DFT results

monoclinic Ge₄SSe₃ (#6) (-3% biaxial strain parallel to (001)) was studied in GLLB-SC, where its calculated smallest direct gap equals 0.905 eV.
Within PBE+D3(BJ), zinc-blende CuCl (+1.5% (110) biaxial strain, out-of-plane dimension fixed) is found to have a lowest optical phonon at the zone centre (negative if imaginary) of 140.8 cm⁻¹.
Ba2H3NO6 (P-62m) (+1% uniaxial strain along [0001]) was studied in PBEsol, where its mean electron effective mass equals 3.46 electron masses.
Within PBEsol, orthorhombic NbZrSi₂O₈ (#38) (P = 1.5 GPa) is found to have a volume of 10.7 Å³ per atom.
Within LDA, brannerite-type ZnV₂O₆ is found to have a mean electron effective mass of 2.28 electron masses.
Cs3Mn2F7 (I4/mmm) was studied in PBE+U, where its formation energy equals -3.00 eV per atom.
Within PBE, tetragonal Ba₂CaWO₆ (#87) is found to have a calculated band gap of 2.98 eV. When Ba2CaWO6 (I4/m) is measured, the optical gap is 3.6 eV (at room temperature, from the onset of optical absorption).
monoclinic HfZr₂NbO₈ (#8) was studied in r2SCAN, where its volume equals 13.9 Å³ per atom.